Computed values

| compound | space group | system | experiment | theory | remark | result |
|---|---|---|---|---|---|---|
| HfSiO₄ (hafnium silicate) | P321, No. 150 | - | HfSiO4 (I41/amd): volume 10.73 Å³/atom (diffraction) | LDA | - | V/N 19.7 Å^3/atom |
| N4 Nb2 Ta1 Zr1 | R3̄m, No. 166 | at 12 GPa | - | vdW-DF-cx | - | calculated E_gap 0.00 eV |
| alpha-Sn | Fd-3m | - | Debye temperature 210 K (gray, calorimetric, low-temperature limit); Sn (I41/amd): Poisson's ratio 0.34 (polycrystal, rolled), longitudinal speed of sound 3.32 km/s (298 K), transverse speed of sound 1.67 km/s (293 K, isotropic solid); Sn (bct, I41/amd): Vickers hardness 5 kgf/mm² (annealed) | PBEsol | - | Hill-averaged Poisson ratio 0.275; HV (empirical estimate) 3.346 GPa; longitudinal acoustic velocity (polycrystalline average) 3.559 km s⁻¹; shear sound speed (polycrystalline) 1.981 km s⁻¹; θD from the mean sound velocity 201.0 K |
| ZrPtS2Se2 | - | sheet, +0.75% biaxial strain in its plane | - | GLLB-SC | - | orientationally averaged effective hole mass (harmonic average) 0.632 m_e |
| Al1 Ga1 N5 Sc3 | R3m, No. 160 | - | - | PBE | - | V/N 10.6 Å^3/atom |
| Ge1 O8 Si2 Sn1 | Imm2, No. 44 | - | - | r2SCAN | - | orientationally averaged effective hole mass (harmonic average) 1.359 m_e |
| Ti4CN3 | Pmmm | +4.5% biaxial strain in the (001) plane | - | PBEsol | - | a-axis length 3.124 Å; b lattice parameter 4.407 Å; cell length c 5.843 Å; D_calc 5.067 g cm⁻³; nearest-neighbor distance averaged over all atoms 2.134 Å; distance from titanium to the closest atom in its first coordination shell 2.129 Å |
| Ge2 La1 Pd2 | I4/mmm, No. 139 | - | - | r2SCAN | - | V/N 19.5 Å^3/atom |
| CoPS4 | - | sheet | - | PBE | doubtful: it includes the strain energy of another functional's geometry | ΔHf -0.27 eV per atom |
| GaSbSe3 | - | sheet | - | PBEsol | - | lowest optical phonon frequency at Γ (imaginary shown as negative) 18.29 cm⁻¹ |
| Ta2Nb2TeSe7 | - | sheet | - | PBEsol | - | calculated E_gap 0.00 eV |
| Al1 C2 V1 | P3m1, No. 156 | uniaxial ε_[0001] = +2%, ε⊥ = 0 | - | PBEsol | doubtful: the average over energy may be far from the value at the Fermi level itself, and can even change the other way | DOS near EF (about ±0.4 eV) 0.356 states/eV per atom; degree of spin polarisation around EF 8.89 % |